TiW₃Si₅ (space group Cm, No. 8) by MACE-MPA-0 (machine-learned potential) => volume 14.3 Å³/atom
Cd₂SeTe (space group P3m1, No. 156), ε_biax = +2.4% in the (0001) plane, all other strains zero by PBE+D3(BJ) => energy relative to the unstrained cell 10.70 meV/atom, mean in-plane stress, positive in tension 2.135 GPa
SnPbMo₆ (space group Pm3̄, No. 200) by PET-OMAD-S (machine-learned potential) (remark: without LO-TO splitting) => highest zone-center phonon frequency 240 cm-1
orthorhombic platinum monosilicide by rev-vdW-DF2 => density of states within about 0.2 eV of the Fermi level 0.240 states/eV per atom
ZnMg₂O₃ (space group P3̄m1, No. 164), ε_biax = +2% in the (0001) plane, all other strains zero by PET-OMAD-S (machine-learned potential) => energy relative to the unstrained cell 8.160 meV/atom, mean in-plane stress, positive in tension 5.555 GPa
Ru₂PbSrO₆ (space group I4̄2m, No. 121), (110) in-plane biaxial strain of -1% by MACE-MPA-0 (machine-learned potential) => energy relative to the unstrained cell 1.810 meV/atom, mean in-plane stress, positive in tension -2.294 GPa
copper (Cu) (space group Fm3̄m, No. 225), under uniaxial strain of +2% in the [111] direction by GFN1-xTB (tight binding) => volume 14.1 Å³/atom; vs experiment: unstrained Cu (Fm-3m): volume 11.79 Å³/atom (293 K, diffraction)
MoWS₂Se₂ (space group P6̄m2, No. 187), (0001) in-plane biaxial strain of +0.5% by r²SCAN+D3(BJ) (remark: without LO-TO splitting) => highest zone-center phonon frequency 460 cm-1
In2O3 (space group Pbcn) by WC => computed smallest direct gap 0.674 eV; vs experiment: In2O3 (Ia-3): band gap 2.6 eV
cubic barium metatitanate by r2SCAN => Poisson's ratio (Hill average) 0.230, longitudinal speed of sound in a polycrystal 7.472 km/s, transverse speed of sound in a polycrystal 4.422 km/s, elastic Debye temperature 624.4 K; vs experiment: BaTiO3 (P4mm): Poisson's ratio 0.31 (polycrystal), longitudinal speed of sound 5.5 km/s (sample density 5.6 g/cm3), transverse speed of sound 3.16 km/s (ceramic, poled, 90° cut to poling axis)
NaHg3 (space group Pm-3m) by PET-MAD-S 1.6 (machine-learned potential) => bulk modulus 25 GPa
ZnCdS₂ (space group P6̄m2, No. 187) by LDA => volume 23.0 Å³/atom
Al₄SeS₃ (space group P3m1, No. 156) by PBE+D3(BJ) (remark: without LO-TO splitting) => highest zone-center phonon frequency 492 cm-1
TiZr₂Hf₂N₅ (space group R3̄m, No. 166) by WC => density of states within about 0.2 eV of the Fermi level 0.364 states/eV per atom
NiAs-type titanium monosulphide by r2SCAN (remark: without LO-TO splitting) => highest zone-center phonon frequency 346 cm-1
GaBiO₃ (space group P6₃/mmc, No. 194), external pressure of 3 GPa by PBEsol (remark: doubtful) => lattice constant c 12.03 Å
corundum V2O3 (space group R-3c), +4.5% shear strain between [0001] and [1-100] by PBEsol => net magnetic moment 0.43 μB/atom
tetragonal platinous sulfide, (001) in-plane biaxial strain of +2% by SevenNet-0 (machine-learned potential) (remark: without LO-TO splitting) => highest zone-center phonon frequency 407 cm-1
VTa₃O₁₀ (space group Amm2, No. 38), +4.5% [001]/[100] shear strain by HSE03 => computed band gap 3.05 eV
TiYO₃ (space group Pm3̄m, No. 221) by PBE => density 5.224 g/cm³, mean distance to the nearest neighbour 2.104 Å, lattice constant a 3.887 Å, mean distance from the Ti site to its 6 nearest neighbours 1.944 Å
ScInAl2N4 (space group P3m1), -1% biaxial strain in the (10-10) plane by GW (G0W0@PBE) => computed band gap 2.56 eV
calcium dihydride (CaH₂) (space group Fm3̄m, No. 225) by PET-MAD-S 1.6 (machine-learned potential) => shear modulus (Hill average) 30.54 GPa, Young's modulus (Hill average) 73.93 GPa, elastic constant C11 85.08 GPa, elastic constant C12 21.29 GPa, elastic constant C44 29.66 GPa
bismuth antimonide (BiSb) (space group P2₁/m, No. 11) by PBE => shortest distance from Bi to its first shell of neighbours 3.032 Å, longest distance from Bi to its first shell of neighbours 3.529 Å
MoGeSi (space group I4mm, No. 107), (001) in-plane biaxial strain of +3% by PBEsol (remark: doubtful) => density of states within about 0.2 eV of the Fermi level 0.113 states/eV per atom